First-principles data

We ran PBE on PdAu6AgIn2 in P3m1 (at 2 GPa) and found that its mean atomic volume is 20.3 Å^3/atom. When ordered Hf0.25Zr0.25Ti0.5O2 in No. 6 is calculated with r2SCAN (remark: doubtful: it includes the strain energy of another functional's geometry), the E_form is -3.44 eV per atom. When Pb2HfTiO6 in P4mm is calculated with GW (G0W0 from PBE), the theoretical smallest direct gap is 3.537 eV. We ran EAM (force field) on W6Mo in No. 148 ((0001) in-plane biaxial strain of +1.5%) and found that its E(ε) − E(0) is 12.00 meV atom⁻¹ and its mean biaxial stress (tension positive) is 7.969 GPa. When Tl3AsS3 in No. 160 (+4.5% [0001]/[11-20] shear strain) is calculated with WC, the reciprocal of the direction-averaged inverse hole effective mass is 0.346 m_e. We ran PBEsol on C15 ZrMo2 and found that its N(E) within ~0.2 eV of E_F is 0.556 states/eV per atom, its Hill-averaged shear modulus G_H is 59.88 GPa, its polycrystalline Young's modulus (Hill) is 163.6 GPa, its c11 is 271.1 GPa, its c12 is 168.5 GPa and its c44 is 66.41 GPa. Measurements on ZrMo2 (Fd-3m) find a shear modulus of 66.1 GPa (C15 Laves, polycrystal, corrected for porosity, sample contains 5% Mo, pulse-echo ultrasound). We ran PBEsol on ordered Mg0.2Zn0.8O in No. 12 ((001) in-plane biaxial strain of -0.5%) and found that its E(ε) − E(0) is 0.433 meV atom⁻¹ and its mean biaxial stress (tension positive) is -1.422 GPa. When Mg2La in No. 194 is calculated with PBEsol, the crystallographic density D_x is 3.902 g/cc, the average nearest-neighbor distance is 3.234 Å, the cell length a is 3.275 Å, the c lattice constant is 17.19 Å and the average distance from the La site to its 12 nearest neighbors is 3.409 Å. In experiments on Mg2La (Fd-3m), the density is 3.677 g/cm³. When ordered MgS0.5Se0.5 in No. 123 (under uniaxial strain of -0.75% in the [110] direction) is calculated with PBEsol, the theoretical smallest direct gap is 2.223 eV. When Nb5MoN6 in No. 38 (under uniaxial strain of +1% in the [010] direction) is calculated with PET-OMAD-S (machine-learned potential), the mean atomic volume is 10.4 Å^3/atom. We ran PBEsol on δ-AuSn in P63/mmc (+3% biaxial strain in the (10-10) plane, other dimensions held) and found that its N(E) within ~0.2 eV of E_F is 0.338 states/eV per atom, its mean magnitude of the group velocity on the Fermi surface is 11.17 10⁵ m/s and its mean biaxial stress (tension positive) is 4.958 GPa. When a freestanding sheet of lead selenide (PbSe) (biaxially strained in plane by +1.2%) is calculated with PBEsol, the average nearest-neighbor distance is 2.783 Å, the vertical distance between the top and bottom atoms is 2.838 Å, the minimum first-shell distance around Pb is 2.783 Å and the longest Pb–X distance (X = first-shell neighbor) is 3.097 Å. We ran vdW-DF-cx on WMo in Cmme (at 3 GPa) and found that its mean atomic volume is 15.6 Å^3/atom. When PdCoNi2 in No. 216 is calculated with PBE, the E_form is 0.15 eV per atom. We ran PBE on ordered Ba0.5Ca0.5ZrO3 in No. 123 (P = 4 GPa) and found that its cell length a is 4.142 Å, its c lattice constant is 8.278 Å, its crystallographic density D_x is 5.331 g/cc, its average nearest-neighbor distance is 2.226 Å, its minimum first-shell distance around O is 2.023 Å and its longest O–X distance (X = first-shell neighbor) is 2.116 Å. When WReS4 in No. 187 is calculated with LDA (VWN), the total magnetic moment per atom is 0.05 μB per atom. We ran PET-OMat-S (machine-learned potential) on cupric oxide (CuO) in No. 131 and found that its mean atomic volume is 11.1 Å^3/atom. Experiment gives CuO (C2/c) a volume of 9.85 Å³/atom (diffraction). When Li4GaBSb2 in No. 166 (P = 1.5 GPa) is calculated with PBE, the volume strain ε_V is -3.852 %. When lanthanum lutetium oxide (LaLuO3) in No. 11 is calculated with PBEsol, the ε_s is 20.9. When LaLuO3 (perovskite, Pnma) is measured, the static permittivity is 22 (single crystal). When TaSiC2 in P3m1 is calculated with PET-OMAD-S (machine-learned potential), the c44 is 46.48 GPa. When ZrSn4S10 in P-3m1 (+1.6% biaxial strain in the (0001) plane, other dimensions held) is calculated with PBE+D3(BJ), the E(ε) − E(0) is 5.329 meV atom⁻¹ and the mean biaxial stress (tension positive) is 2.392 GPa. When W3MoS8 in P-6m2 is calculated with HSE06@PBE, the theoretical smallest direct gap is 2.031 eV. Measurements on Mo0.25W0.75S2 (alloy, P63/mmc) find an optical gap of 1.9 eV (1 layer, reflectance contrast at room temperature). When NbW in No. 129 is calculated with MACE-MPA-0 (machine-learned potential), the mean atomic volume is 17.1 Å^3/atom. We ran PBE on WZrN2 in No. 51 and found that its mean atomic volume is 11.2 Å^3/atom.